At the DFT (PBE) level, InGa2PAs2 in P3m1 (+1% uniaxial strain along [11-20]) (remark: without LO-TO splitting) shows a highest zone-center phonon frequency of 312 cm⁻¹.
At the PET-OMAD-S+D3(BJ) (machine-learned potential) level, Cu₂Ga₂S₃Se in C2, #5 (remark: without LO-TO splitting) shows a highest zone-center phonon frequency of 360 cm⁻¹.
According to DFT (PBEsol), Al₃PAs₂ in I4̄m2, #119 has a calculated band gap of 1.3 eV.
At the PET-OMAD-S (machine-learned potential) level, AuAg2Sn in Pmm2 (-0.8% biaxial strain in the (010) plane) shows an energy relative to the unstrained cell of 0.673 meV/atom and a mean in-plane stress, positive in tension of -0.745 GPa.
At the PET-OMat-S (machine-learned potential) level, CuInAsCl in I2₁2₁2₁, #24 (remark: without LO-TO splitting) shows a highest zone-center phonon frequency of 244 cm⁻¹.
At the rSCAN level, a two-dimensional structure of PbO (uniaxial ΔL/L0 = +3% along the in-plane direction orthogonal to a shortest lattice vector) shows an electron affinity of 1.9 eV.
At the GFN1-xTB (tight binding) level, MoSeS in P3̄m1, #164 (-1.6% (0001) biaxial strain) (remark: doubtful: it relaxed to a cell whose proportions differ from the given one's by over 8%) shows a calculated band gap of 0.7 eV. Experimentally, MoSeS (Janus 1H monolayer, P3m1) has an optical gap of 1.75 eV (monolayer, 77 K, photoluminescence).
At the GW (G0W0@PBE) level, InGa₃Al₂P₆ in P3m1, #156 shows a calculated band gap of 1.9 eV.
At the DFT (PBEsol) level, a two-dimensional structure of TiMoS₂Se₂ (remark: doubtful) shows a work function of 5.5 eV.
According to DFT (PBE), RbKMg2F6 in P4/mmm has a volume of 14 Å³ per atom.
At the PET-OMAD-S (machine-learned potential) level, Re₃MoO₁₂ in Im3̄m, #229 (remark: without LO-TO splitting) shows a highest zone-center phonon frequency of 953 cm⁻¹.
At the rSCAN level, Cd4ZnSe5 in I-4m2 shows a hole mass (harmonic mean over directions) of 0.237 m_e.
At the DFT (PBEsol) level, Li2AgHF2 in P-3m1 (remark: doubtful) shows a density of states within about 0.2 eV of the Fermi level of 0.083 states/eV per atom.
According to DFT (PBE), MgAg₄Cd₂Sn in R3̄m, #166 has a volume of 20 Å³ per atom.
At the DFT (PBE) level, Co₂AuCu₃Sn₆ in P312, #149 (remark: doubtful: it includes the strain energy of another functional's geometry) shows a formation energy of 0.0 eV per atom.
At the r2SCAN meta-GGA level, a two-dimensional structure of ZrSSe (remark: doubtful) shows an ionization potential of 6.9 eV.
At the DFT (PBE) level, CuAu-I-type Ga₂SbAs shows a formation energy of -0.2 eV per atom.
At the B3LYP level, wurtzite MgO in P63mc shows a calculated band gap of 5.6 eV. Measurements on MgO (magnesia, Fm-3m) find a band gap of 7.8 eV.
According to SCAN, MgCd₂ZnO₄ in Pm, #6 has a mean electron effective mass of 0.18 electron masses.
According to GW (G0W0@LDA), AlTaO₄ in Cmmm, #65 has a calculated smallest direct gap of 3.735 eV.
At the DFT (PBEsol) level, Sn₂GeSiO₈ in I4̄, #82 (+0.8% (110) biaxial strain) shows a volume of 10 Å³ per atom.
According to DFT (PBE), HfZrO₄ in P4̄m2, #115 has a lowest optical phonon at the zone centre (negative if imaginary) of 54.29 cm⁻¹, a mean electronic relative permittivity of 5.256, a long-wavelength refractive index (mean over directions) of 2.293 and a birefringence (extraordinary less ordinary index) of -0.139.
At the DFT (PBEsol) level, SiGe in P3m1 shows a lattice constant a of 3.908 Å, a lattice constant c of 12.84 Å, a density of 3.941 g/cm³, a mean distance to the nearest neighbour of 2.386 Å and a shortest distance from Si to another atom of 2.365 Å.
At the DFT (PBEsol) level, a two-dimensional structure of GeBr₂ shows a mean distance to the nearest neighbour of 2.797 Å, a height between the outermost atoms of 3.203 Å, a lattice constant a of 3.972 Å and a mean distance from the Br site to its 3 nearest neighbours of 2.797 Å.